Simulation summary

Task: estimate the DFT-HSE06 result for Hf2ZrGeO8 (P-4m2).
Answer: calculated direct band gap 2.315 eV

Task: estimate the DFT-PBE result for InNbO4 (I-4m2).
Answer: heat of formation -2.1 eV per atom

Q: What does GFN1-xTB (tight binding) give for Ge5Si (P3m1) (under 1.5 GPa)?
A: The calculated E_gap is 0.2 eV.

Q: What does SCAN give for Na2CuF4 (P21/c) (remark: doubtful)?
A: The hole conductivity effective mass (directional harmonic mean) is 9.095 m0.

Task: estimate the PW91 result for B2 CoAl (Pm-3m).
Answer: B0 181 GPa
In the lab, it shows a bulk modulus of 162 GPa.

Q: What does PBE+D3(BJ) give for TiMoS4 (P-6m2) (under 4 GPa)?
A: The relative volume change is -6.333 %.

Task: estimate the DFT-r2SCAN result for Na2MgSiO4 (C2221).
Answer: volume per atom 13 Å^3/atom
Measurements on Na2MgSiO4 (Pc) find a volume of 12.65 Å³/atom (diffraction).

Q: What does DFT-PBEsol give for SiO2 (Cmcm) ((100) in-plane biaxial strain of -0.5%)?
A: The conduction-band effective mass is 0.62 m0.
Measurements on SiO2 (amorphous) find an electron mass of 0.5 m_e (film, tunnelling effective mass, thermally grown thin oxide, Fowler-Nordheim tunnelling).

Task: estimate the HSEsol result for WMoTe4 (P-6m2).
Answer: calculated direct band gap 1.294 eV

Task: estimate the GFN1-xTB (tight binding) result for TiO2(B) (C2/m) ((010) in-plane biaxial strain of -1.2%).
Answer: volume per atom 10 Å^3/atom
Experiment gives unstrained TiO2 (P42/mnm) a volume of 10.39 Å³/atom (diffraction).

Q: What does DFT-PBE give for CuSbSe2 (P3m1)?
A: The volume per atom is 27 Å^3/atom.

Task: estimate the DFT-PBE result for Ta3NbCr2N6 (Pm) (spins alternating (001) planes).
Answer: density of electronic states g(E) within roughly 0.4 eV on either side of the Fermi level 0.462 states/eV per atom, max. atomic spin moment ms 1.544 μB and energy difference ΔE relative to the ferromagnetically initialised solution 48.00 meV per Cr atom

Q: What does MACE-MPA-0 (machine-learned potential) give for ordered In0.5Al1.5O3 (R3) ((0001) in-plane biaxial strain of -2%)?
A: The E(ε) − E(0) is 11.92 meV per atom and the mean in-plane normal stress in the tension-positive convention is -10.15 GPa.

Q: What does DFT-PBE give for Si-XII (under 7.5 GPa)?
A: The volume per atom is 17 Å^3/atom.
In experiments on Si (Fd-3m) at ambient pressure, the volume is 20.02 Å³/atom (298 K, diffraction).

Q: What does DFT-PBE give for Ba2ZrNbO6 (P4/mmm)?
A: The heat of formation is -3.1 eV per atom.

Q: What does r²SCAN+D4 give for ordered Ga0.5Al0.5As (R3m)?
A: The calculated E_gap is 1.5 eV.

Task: estimate the DFT-HSE06 result for ordered GaTe0.5S0.5 (Fmmm) (under 1.5 GPa).
Answer: calculated E_gap 0.2 eV

Q: What does DFT (LDA) give for NbSSe (P-3m1) (P-3m1 order with 15% unlike pairs) (remark: doubtful: it includes the strain energy of another functional's geometry)?
A: The E − E(P-6m2 order, 30% unlike pairs) is 1.180 meV per atom.

Task: estimate the PET-OMAD-S (machine-learned potential) result for ordered SnGeSe0.5S0.5 (P4mm).
Answer: heat of formation -0.1 eV per atom

Q: What does rev-vdW-DF2 give for ordered GaP0.2Sb0.8 (P4/mmm) (under 6 GPa)?
A: The volume per atom is 20 Å^3/atom.

Q: What does PBE+D3 give for ordered Hg0.25Cd0.75S0.75Te0.25 (Cm) (remark: doubtful: the gap is so narrow that the bands may be inverted)?
A: The conduction-band effective mass is 0.06 m0.

Q: What does DFT-r2SCAN give for SnGe2Te3 (P4/mmm)?
A: The heat of formation is -0.1 eV per atom.

Q: What does PW91 give for PdCuSn8 (C222)?
A: The calculated E_gap is 0.0 eV.

Task: estimate the r²SCAN0 result for Pb2OFCl (Cmme).
Answer: calculated E_gap 4.6 eV